Simulation summary

r²SCAN gives RuNi3Si2 (space group Pmc21, #26) a heat of formation of -0.54 eV atom⁻¹.
r²SCAN gives PtIr2Ru2B5 (space group Imm2, #44) a heat of formation of -0.29 eV atom⁻¹.
r2SCAN+rVV10 gives Bi3PbS6 (space group Cmc21, #36) a heat of formation of -0.34 eV atom⁻¹.
r²SCAN gives K2NiF4-type TiSr2O4 a heat of formation of -3.35 eV atom⁻¹. In the lab, it shows a formation enthalpy of -2288 kJ/mol (298 K, Kubaschewski's thermochemical tables).
r2SCAN+U gives NpLi4O5 (space group I4/m, #87) a heat of formation of -2.60 eV atom⁻¹.
r²SCAN gives Ag2MgSiSe3S (space group Cm) a heat of formation of -0.64 eV atom⁻¹.
r²SCAN predicts that Cu2CdSnTe3Se (space group Cm) has a heat of formation of -0.31 eV atom⁻¹.
r²SCAN predicts that ZnNi2Fe5Sb16 (space group P2/m, #10) has a heat of formation of 0.02 eV atom⁻¹.
r2SCAN+U+rVV10 gives Sc2CaO4 (space group Fd-3m, #227) (no spin) a heat of formation of -3.75 eV atom⁻¹.
r²SCAN gives ZnBaS2 (space group Pnma, #62) a heat of formation of -1.69 eV atom⁻¹.
PBEsol gives CoHf2P (space group P21/m, #11) a heat of formation of -0.99 eV atom⁻¹.
r²SCAN gives Y27BeB53 (space group P-6m2) (no spin) a heat of formation of -0.61 eV atom⁻¹.